rev-vdW-DF2 gives CuBiO2 (space group P21/m) a volume of 16.3 Å³/atom. r²SCAN predicts that ordered Mg0.5Zn0.5O (space group P3m1) (ε_[11-20] = +3%, uniaxial) has a volume of 11.9 Å³/atom. r²SCAN predicts that HfTiCo2B6 (space group C2/m) has a volume of 8.6 Å³/atom. HISS gives MnOs6Ga (space group P-6m2) a volume of 13.3 Å³/atom. PET-OMat-S (machine-learned potential) gives cubic indium germanate a volume of 11.0 Å³/atom. In experiments on In2Ge2O7 (C2/m), the volume is 12.73 Å³/atom (300 K, diffraction). SOGGA gives Hf4Cu3 (space group I4/mmm) a volume of 16.9 Å³/atom. optPBE-vdW predicts that Ba3SrTa2O9 (space group P63/m) has a volume of 16.9 Å³/atom. In experiments on it, the volume is 16.35 Å³/atom (diffraction). GGA-PBEsol gives NaHfPO5 (space group C2/c) (remark: doubtful: two programs disagree under PBEsol) a volume of 12.7 Å³/atom. MACE-MPA-0 (machine-learned potential) gives BAl4PSb4 (space group R3m) a volume of 25.5 Å³/atom. GGA-PBEsol predicts that NbZr2C2 (space group Immm) has a volume of 14.3 Å³/atom. GGA-PBEsol predicts that Ni7Al (space group I4/mmm) has a volume of 10.6 Å³/atom. GGA-PBEsol predicts that MnCo2Ge (space group Fm-3m) (+1.6% biaxial strain in the (001) plane) has a volume of 11.4 Å³/atom. PET-OMat-S (machine-learned potential) predicts that Zn3Sn2Se2Te3 (space group C2/m) has a volume of 26.3 Å³/atom. SevenNet-l3i5 (machine-learned potential) predicts that Rb2SnSe2O8 (space group R-3m) has a volume of 17.0 Å³/atom. MACE-MPA-0 (machine-learned potential) predicts that C8H28F10N4O2Ti2 (space group P21/c) (remark: not the ground state; doubtful: it relaxed to a cell whose proportions differ from the given one's by over 8%) has a volume of 10.6 Å³/atom. Experiment gives it a volume of 8.26 Å³/atom (293 K, diffraction). rev-vdW-DF2 gives SnAsTe3 (space group P21/m) a volume of 31.1 Å³/atom.